DFT results

| formula | symmetry | system | method | remark | result | measured |
|---|---|---|---|---|---|---|
| Fe2Ta3Si | Pm | - | r2SCAN meta-GGA | - | formation energy -0.32 eV per atom | - |
| Cu5Ir3 | R-3m | - | r2SCAN meta-GGA | - | volume 12.8 Å³ per atom | - |
| PtNi2CuO5 | Imma | - | r2SCAN+U | - | density 8.00 g/cm³; energy above competing phases 33 meV/atom; states at Fermi level 0.23 per eV per atom | - |
| InSrBaF7 | Pnma | - | r2SCAN meta-GGA | - | density 5.26 g/cm³; cohesive energy 4.93 eV/atom | - |
| Rh6CrMo(20-21) surface | P-6m2 | - | r2SCAN+rVV10 | - | surface energy 2.94 J/m² | - |
| MoRuIn2Se6 | R-3m | - | r2SCAN+rVV10 | the magnetic order is undecided | magnetic moment 0.20 μB per atom | - |
| Al6Ni4Mn | Immm | - | r2SCAN meta-GGA | - | magnetic moment 0.00 μB per atom | - |
| SnSrP2 | P212121 | - | r2SCAN+rVV10 | - | shear modulus 24 GPa; Young's modulus 63 GPa | - |
| high-pressure delta-V2O5 | - | - | r2SCAN+rVV10 | - | bulk modulus 142 GPa | V2O5 (Pmmn): bulk modulus = 50 GPa |
| CoSbF6 | P-1 | - | r2SCAN+U+rVV10 | - | density 4.33 g/cm³; energy above competing phases 40 meV/atom | - |
| Sn2F | Cmmm | no spin | r2SCAN+rVV10 | - | volume 26.5 Å³ per atom | - |
| Ga2O3 | Ia-3 | no spin | r2SCAN meta-GGA | - | volume 9.9 Å³ per atom | Ga2O3 (C2/m): volume = 10.44 Å³/atom (273 K, diffraction) |